Computed values

| Compound | Space group | System | Theory | Result | lab value |
|---|---|---|---|---|---|
| AlB3N4 | Cm, #8 | Si incorporated on the N sublattice (site 5 of 8), 12.5% Si doping | DFT (PBE) | lattice constant a 11.06 Å; lattice constant b 2.692 Å; lattice constant c 10.58 Å; mean distance from the doped site to its 4 nearest neighbours 2.053 Å; change in volume per atom 16.54 % | - |
| Mg4CdO5 (magnesium cadmium oxide) | R-3m, #166 | - | DFT (PBE) | lattice constant a 3.069 Å; lattice constant c 38.19 Å | - |
| V2Mo2S5Se3 | P3m1, #156 | As incorporated on the Se sublattice (site 2 of 3), 16.7% As doping | PBE+D3(BJ) | lattice constant a 3.188 Å; lattice constant c 24.06 Å; mean distance from the doped site to its 3 nearest neighbours 2.600 Å; change in volume per atom -1.158 % | - |
| NaKH2SeS | Pm, #6 | - | r2SCAN meta-GGA | lattice constant a 4.266 Å; lattice constant b 5.105 Å; lattice constant c 6.281 Å; density 2.156 g/cm³; mean distance to the nearest neighbour 1.894 Å; mean distance from S to its nearest neighbour 1.346 Å | - |
| Ba2HfPbO6 (barium hafnium lead oxide) | P4/mmm, #123 | In incorporated on the Pb sublattice, site fraction 1/4 | DFT (PBEsol) | lattice constant a 5.950 Å; lattice constant c 4.213 Å; mean distance from the doped site to its 6 nearest neighbours 2.136 Å; change in volume per atom -0.285 % | - |
| GaAl5As6 (gallium aluminum arsenide) | Pmm2, #25 | Se incorporated on the As sublattice (site 3 of 4), 16.7% Se doping | DFT (PBE) | lattice constant a 4.083 Å; lattice constant b 12.37 Å; lattice constant c 5.722 Å; mean distance from the doped site to its 4 nearest neighbours 2.575 Å; change in volume per atom 2.074 % | - |
| GeSi5 | I-4m2, #119 | B incorporated on the Si sublattice (site 1 of 3), site fraction 1/25 | DFT (PBEsol) | lattice constant a 3.840 Å; lattice constant c 16.22 Å; mean distance from the doped site to its 4 nearest neighbours 2.084 Å; change in volume per atom -2.980 % | - |
| HfTiN2 (hafnium titanium nitride) | Pmmm, #47 | +0.5% in-plane biaxial strain, (100)-oriented (pseudocubic {110}) | DFT (PBEsol) | lattice constant a 3.082 Å; lattice constant b 3.111 Å; lattice constant c 4.389 Å | - |
| CdZnSn2Sb4 (cadmium zinc tin antimonide) | I-4, #82 | - | DFT (PBE) | lattice constant a 6.522 Å; lattice constant c 12.95 Å | - |
| Sn2S3Se | Imm2 | Cl substituting for Se, 1 in 4 | r2SCAN meta-GGA | lattice constant a 7.394 Å; lattice constant b 7.534 Å; lattice constant c 10.55 Å; mean distance from the doped site to its 3 nearest neighbours 2.791 Å; change in volume per atom -0.322 % | - |
| silicon dioxide | Cc, #9 | - | DFT-LDA | lattice constant a 5.075 Å; lattice constant b 8.553 Å; lattice constant c 8.228 Å; density 2.236 g/cm³; mean distance to the nearest neighbour 1.608 Å; β of the conventional cell 92.28 ° | a = 18.49, b = 4.991 Å (single crystal, single-crystal X-ray diffraction, on the paper's own axes), density 2.26 g/cm³ (low tridymite (monoclinic)) |
| Nb2Zr4C3N3 | P-3m1, #164 | P incorporated on the C sublattice (next to 6 Zr), 16.7% P doping | DFT (PBEsol) | lattice constant a 3.237 Å; lattice constant c 16.01 Å; mean distance from the doped site to its 6 nearest neighbours 2.620 Å; change in volume per atom 3.297 % | - |
| MgZn2HgSe4 (magnesium zinc mercury selenide) | Pmm2, #25 | - | DFT (PBE) | lattice constant a 4.177 Å; lattice constant b 8.320 Å; lattice constant c 5.992 Å | - |
| BiSi31 (bismuth silicide) | P1, #1 | - | r2SCAN meta-GGA | lattice constant a 9.097 Å; lattice constant b 9.113 Å; lattice constant c 10.09 Å | - |
| SrMnCoAs2 (strontium manganese cobalt arsenide) | I-4m2, #119 | Ni incorporated on the Mn sublattice, site fraction 1/5 | DFT (PBEsol) | lattice constant a 3.879 Å; lattice constant c 11.82 Å; mean distance from the doped site to its 4 nearest neighbours 2.345 Å; change in volume per atom -0.141 % | - |
| Al4PAs2Sb | P3m1, #156 | - | DFT (PBE) | lattice constant a 4.090 Å; lattice constant c 13.47 Å | - |
| NaNCO | R3m, #160 | Mg incorporated on the Na sublattice, site fraction 1/8 | r2SCAN meta-GGA | lattice constant a 3.565 Å; lattice constant c 14.73 Å; mean distance from the doped site to its 6 nearest neighbours 2.155 Å; change in volume per atom -1.969 % | - |
| ZrTa2C3 (zirconium tantalum carbide) | C2/m, #12 | W incorporated on the Ta sublattice (site 2 of 2), 12.5% W doping | DFT (PBEsol) | lattice constant a 16.54 Å; lattice constant b 3.182 Å; lattice constant c 5.506 Å; mean distance from the doped site to its 6 nearest neighbours 2.234 Å; change in volume per atom -0.675 % | - |
| InAlN2 | R3m | C substituting for N (next to 1 Al and 3 In), 1 in 14 | r2SCAN meta-GGA | lattice constant a 3.299 Å; lattice constant c 16.56 Å; mean distance from the doped site to its 4 nearest neighbours 2.072 Å; change in volume per atom 0.707 % | - |
| HfZrTiN3 (hafnium zirconium titanium nitride) | P3m1, #156 | - | DFT (PBE) | lattice constant a 3.168 Å; lattice constant c 7.711 Å | - |
| ZrSnS4 (zirconium tin sulfide) | P2/m, #10 | - | PBE+D3(BJ) | lattice constant a 5.706 Å; lattice constant b 3.639 Å; lattice constant c 6.404 Å; density 4.226 g/cm³; mean distance to the nearest neighbour 2.555 Å; β of the conventional cell 91.97 ° | - |
| Ru5Si3 (ruthenium silicide) | Pbam, #55 | - | r2SCAN meta-GGA | lattice constant a 5.240 Å; lattice constant b 9.793 Å; lattice constant c 4.022 Å | - |
| PbSnCl4 (lead tin chloride) | - | nanosheet | DFT (PBE) | lattice constant a 4.337 Å; lattice constant b 7.509 Å; mean distance to the nearest neighbour 2.901 Å; height between the outermost atoms 3.004 Å; mean distance from Pb to its 6 nearest neighbours 2.936 Å | - |
| SnGeO4 | P-421m, #113 | - | DFT (PBEsol) | lattice constant a 4.599 Å; lattice constant c 6.117 Å | - |
| tantalum disilicide | P3212, #153 | - | r2SCAN meta-GGA | lattice constant a 4.780 Å; lattice constant c 6.555 Å | - |
| copper(II) oxide | P42/mmc, #131 | - | DFT (PBE) | lattice constant a 2.952 Å; lattice constant c 5.161 Å; density 5.873 g/cm³; mean distance to the nearest neighbour 1.960 Å; shortest distance between two atoms 1.960 Å | CuO (tenorite, C2/c): density 6.509 g/cm³ (299 K, X-ray density) |
| Ag4BrI3 | P3m1, #156 | S incorporated on the I sublattice (site 1 of 3), site fraction 1/12 | DFT (PBEsol) | lattice constant a 4.454 Å; lattice constant c 14.63 Å; mean distance from the doped site to its 4 nearest neighbours 2.396 Å; change in volume per atom -2.933 % | - |
| Ti4Si3Ge | Fmmm | Al substituting for Si (next to 4 Si and 8 Ti), 8.33% Al | r2SCAN meta-GGA | lattice constant a 7.375 Å; lattice constant b 7.647 Å; lattice constant c 8.434 Å; mean distance from the doped site to its 12 nearest neighbours 2.775 Å; change in volume per atom 0.113 % | - |
| Na2NiAlF7 (sodium nickel aluminum fluoride) | Imma, #74 | - | DFT (PBEsol) | lattice constant a 7.028 Å; lattice constant b 10.03 Å; lattice constant c 7.347 Å | a = 7.07, b = 10.04, c = 7.31 Å (powder, on the paper's own axes) |
| SnSi5Ge6 | Pm, #6 | P incorporated on the Ge sublattice (site 1 of 6), site fraction 1/12 | r2SCAN meta-GGA | lattice constant a 6.911 Å; lattice constant b 3.982 Å; lattice constant c 9.678 Å; mean distance from the doped site to its 4 nearest neighbours 2.381 Å; change in volume per atom -0.945 % | - |
| rutile vanadium dioxide | - | - | DFT-LDA | lattice constant a 4.528 Å; lattice constant c 2.718 Å; density 4.942 g/cm³; mean distance to the nearest neighbour 1.880 Å; shortest distance between two atoms 1.880 Å | a = 4.54 Å (rutile, X-ray diffraction), density 4.65 g/cm³ (C4 (rutile type)) |
| CeIr2Si2 (cerium iridium silicide) | P4/nmm, #129 | - | DFT-LDA | lattice constant a 4.099 Å; lattice constant c 9.765 Å | - |